- Cu3PSb (#187), pressurized to 5 GPa: DFT-PBEsol volume per atom 18 A^3/atom
- CuZnO2 (P3m1): DFT-PBEsol calculated density 5.795 g cm⁻³, average distance from each atom to its closest neighbor 1.941 Å, unit-cell edge length a 3.183 Å, lattice constant c 5.254 Å, shortest interatomic distance involving Cu 1.934 Å
- MnCoSb4 (P2/m), -1% uniaxial strain along [100]: DFT-PBEsol maximum first-shell Mn–neighbour separation r_max 2.605 Å, average lateral strain 0.485 %
- Hf5NbN6 (#12), (001) biaxial strain, ε = +0.75%: DFT-PBE unit-cell edge length a 14.04 Å, b 3.219 Å, lattice constant c 6.360 Å, calculated density 12.71 g cm⁻³, average distance from each atom to its closest neighbor 2.241 Å, min. Nb–1NN distance 2.292 Å
- triple perovskite Ba3CoTa2O9: DFT (r2SCAN) net spin moment 0.2 μB per atom [expt.: saturation moment per atom 0.1033 μB (hexagonal (trigonal) triple perovskite, powder, 2.1 K, magnetisation isotherm)]
- hexagonal WC, (0001) biaxial strain, ε = +1%: PET-OMat-S (machine-learned potential) strain energy 5.313 meV atom⁻¹, ⟨σ_∥⟩ (tension positive) 7.902 GPa
- PtSeTe (#156), -1% strain applied along the [1-100] axis: PBE+D3(BJ) density of states within about 0.2 eV of the Fermi energy 0.343 states/eV per atom, Fermi velocity averaged over the Fermi surface 5.410 10⁵ m/s, strain energy 0.856 meV atom⁻¹, uniaxial normal stress (compression negative) -1.210 GPa
- GaAlNP (#25), biaxially strained by +1% in the (001) plane, cell otherwise fixed: DFT-PBEsol (remark: doubtful) density of states within about 0.2 eV of the Fermi energy 0.034 states/eV per atom
- CaZn2CdO4 (#6): SevenNet-0 (machine-learned potential) E_f -1.7 eV/atom
- omega-phase Ti: MACE-MPA-0 (machine-learned potential) (remark: without LO-TO splitting) highest-frequency Γ mode without LO–TO splitting 180 cm^-1
- Ag2Cu3Se4 (P-43m), -1.6% biaxial strain in the (001) plane: DFT-PBEsol (remark: doubtful) density of states within about 0.2 eV of the Fermi energy 0.717 states/eV per atom
- SnSi2O6 (#5), biaxially strained by +2.4% in the (100) plane, cell otherwise fixed: DFT-PBEsol calculated VBM–CBM gap 3.3 eV
- rutile HfO2: DFT (LDA) min. optical phonon freq. at Γ (imag. as negative) 97.70 cm^-1
- TlGaSeTe (#69), -0.8% strain applied along the [100] axis: PET-OMAD-S (machine-learned potential) strain energy 0.349 meV atom⁻¹, uniaxial normal stress (compression negative) -0.496 GPa
- GaS, sheet, -0.8% uniaxial strain in its plane, at right angles to a shortest lattice vector: DFT-PBE ionization potential (IP) 6.2 eV
- ordered Mg0.375Zn0.625O (#156), biaxially strained by +2% in the (11-20) plane, cell otherwise fixed: DFT-PBEsol calculated VBM–CBM gap 1.0 eV